DFT results

In the lab, ScRh3 (Pm-3m) shows a formation enthalpy of -206.8 kJ/mol, or -0.5358 eV/atom (powder, direct synthesis calorimetry). Calculations on L12 ScRh3 with HSE06+D3 yield a formation energy of -0.80 eV per atom.
In experiments on Nb3Al (Pm-3n), a = 5.19 Å (A15). With HSE, we obtain for A15 triniobium aluminide (Pm-3n, no. 223) a lattice constant a of 5.160 Å.
Experimentally, CaTiO3 (orthorhombic perovskite, Pnma) has a smallest direct gap of 3.5 eV (Gamma-Gamma, approximate). With PBE0, we obtain for cubic perovskite calcium titanium trioxide a calculated least direct gap of 4.66 eV.
In the lab, Be2C (Fm-3m) shows a Young's modulus of 350 GPa and a Poisson's ratio of 0.1. With revTPSS, we obtain for Be2C (Fm-3m) an isotropic shear modulus of 231 GPa, an isotropic Young's modulus of 500 GPa, an isotropic Poisson's ratio of 0.0825, an elastic constant C11 of 566 GPa, an elastic constant C12 of 16.8 GPa and an elastic constant C13 of 16.8 GPa.
Experiment gives Bi12GeO20 (I23) a bulk modulus of 63.3 GPa. With r²SCANh, we obtain for sillenite Bi12GeO20 a bulk modulus of 64 GPa.
When SrPbO3 (Pnma) is measured, the band gap is 1.76 eV (optical). Calculations on orthorhombic strontium metaplumbate (Pnma, no. 62) with HSE06, corrected for spin-orbit coupling yield a calculated least direct gap of 1.40 eV.
Measurements on BaY2CuO5 (Pnma) find an ordered moment of 0.55 μB (orthorhombic Pnma, for Cu, neutron diffraction). Calculations on Y-211 (Y-211) with revPBE+D3 yield a spin moment of Cu of 0.55 μB.
Calculations on strontium gallium sulfide (Fddd, no. 70) with GGA-PBE yield an electronic permittivity of 5.23.
Calculations on BaCoF4 (Cmc2_1, no. 36) (DFT+U geometry obtained with the r2SCAN functional) with HSE (remark: on the structure from r²SCAN+U, of the electrons alone, at long wavelengths) yield a refractive index of 1.54 and a birefringence of 0.0363.
With PBEsol+U, we obtain for orthorhombic YFO (remark: on the crystal relaxed again in that, with a U of 3.5 eV on Fe) a static dielectric constant of 27.5.
Experiment gives CdGeAs2 (I-42d) a formation enthalpy of -64.8 kJ/mol. With revTPSS, we obtain for chalcopyrite cadmium germanium diarsenide (I-42d, no. 122) a formation energy of -0.04 eV per atom.
In the lab, PbB4O7 (Pmn21) shows a = 10.86, b = 4.463, c = 4.251 Å (293 K, diffraction, on the paper's own axes). Calculations on lead tetraborate (Pmn2_1, no. 31) with GGA-PBE yield a lattice constant b of 4.501 Å and a lattice constant c of 4.291 Å.
Calculations on MgCu2-type TmPt2 (r2SCAN-optimized structure) with RPA yield a formation energy of -1.13 eV per atom.
In experiments on PbSe (Fm-3m), the formation enthalpy is -99.5 kJ/mol (298.15 K, recalculated from 473-573 K data, electrochemical cell). Calculations on clausthalite (lead monoselenide) with HSE yield a formation energy of -0.61 eV per atom.
Experimentally, Ba4Ag3Ge20 (Pm-3n) has a = 10.84 Å (diffraction). Calculations on Ba4Ag3Ge20 (Pm-3n, no. 223) with SCAN yield a lattice constant a of 10.831 Å.
In experiments on Sm2O3 (C2/m), the volume is 14.97 Å³/atom (diffraction). Calculations on Sm2O3 (C2/m) with HSE06+D3 yield a volume of 14.5 Å³ per atom.
Experimentally, Ba2YInTe5 (Cmc21) has a = 4.514, b = 20.087, c = 14.093 Å (153 K, X-ray diffraction, on the paper's own axes). With r²SCANh, we obtain for Ba2YInTe5 (Cmc2_1, no. 36) a lattice constant a of 4.560 Å, a lattice constant b of 20.437 Å and a lattice constant c of 14.343 Å.
With r²SCAN+rVV10, we obtain for Ni3Sn-type LaAl3 (P63/mmc) a cohesive energy of 4.34 eV per atom.
In experiments on GdPd3 (Pm-3m), the saturation moment per atom is 1.75 μB (cubic AuCu3 type, 1.8 K, isothermal magnetisation). With AM05, we obtain for GdPd3 (Pm-3m) (remark: in its own antiferromagnetic order) a magnetic moment of 0.00 μB per atom.
Experimentally, Ba4Ga4SnSe12 (P-421c) has a = 13.607, c = 6.51 Å (153 K, diffraction). With r²SCAN+rVV10, we obtain for Ba4Ga4SnSe12 (P-42_1c, no. 114) a lattice constant a of 13.663 Å and a lattice constant c of 6.487 Å.
In experiments on Sr(NO3)2 (Pa-3), the electronic permittivity is 2.46. Calculations on strontium dinitrate (Pa-3, no. 205) with PBE0 yield an electronic permittivity of 2.35.
Measurements on CdTe (F-43m) find a formation enthalpy of -24.33 kcal/mol, or -0.5275 eV/atom (ZnS type, 298 K). Calculations on sphalerite-type cadmium(II) telluride with RPBE yield a formation energy of -0.51 eV per atom.
Experimentally, GaN (P63mc) has a formation enthalpy of -160 kJ/mol (298 K, thermochemical tables). Calculations on wurtzite gallium mononitride with optB88-vdW yield a formation energy of -0.58 eV per atom.
Experiment gives YPtSb (F-43m) a band gap of 0.16 eV (high-temperature resistivity). Calculations on yttrium platinum antimonide (F-43m, no. 216) with HSEsol yield a calculated band gap of 0.89 eV.
Experiment gives Ag2PdO2 (Immm) a = 3.008 Å (X-ray powder diffraction, on the paper's own axes). With revPBE, we obtain for Ag2PdO2 (Immm) a lattice constant a of 3.076 Å, a lattice constant b of 4.583 Å and a lattice constant c of 10.568 Å.
Experiment gives LaPd3 (Pm-3m) a volume of 18.98 Å³/atom (diffraction). With HSE06+D3, we obtain for L12 LaPd3 (Pm-3m, no. 221) a volume of 17.4 Å³ per atom.
Experiment gives CoSb3 (Im-3) a bulk modulus of 93 GPa (skutterudite). Calculations on cobalt triantimonide skutterudite with PBE+D3 yield a bulk modulus of 94 GPa.
In the lab, CuWO4 (P-1) shows a = 4.709, b = 5.845, c = 4.884 Å (triclinic cuproscheelite, powder x-ray diffraction, on the paper's own axes). With HSE, we obtain for triclinic cupric tungstate (P-1, no. 2) a lattice constant a of 4.796 Å, a lattice constant b of 4.875 Å, a lattice constant c of 5.947 Å, a cell angle α of 87.46 degrees, a cell angle β of 80.41 degrees and a cell angle γ of 86.18 degrees.
Measurements on AgInS2 (I-42d) find a volume of 24.16 Å³/atom (diffraction). With B3LYP, we obtain for chalcopyrite AgInS2 (I-42d) a volume of 26.1 Å³ per atom.
Calculations on full-Heusler Ru2MnSi with B3LYP (remark: in its own antiferromagnetic order) yield a magnetic moment of 0.00 μB per atom.
In the lab, CdSe (P63mc) shows a volume of 28.05 Å³/atom (diffraction). Calculations on zinc-blende CdSe (F-43m) with LAK yield a volume of 30.2 Å³ per atom.
Experiment gives RuAl (Pm-3m) a shear modulus of 106 GPa (polycrystal, experimental column of Table 8), a Young's modulus of 267 GPa (B2) and a Poisson's ratio of 0.28 (polycrystal, experimental column of Table 8). With vdW-DF2, we obtain for CsCl-type ruthenium monoaluminide an isotropic shear modulus of 87.9 GPa, an isotropic Young's modulus of 226 GPa, an isotropic Poisson's ratio of 0.286, an elastic constant C11 of 275 GPa, an elastic constant C12 of 127 GPa and an elastic constant C13 of 127 GPa.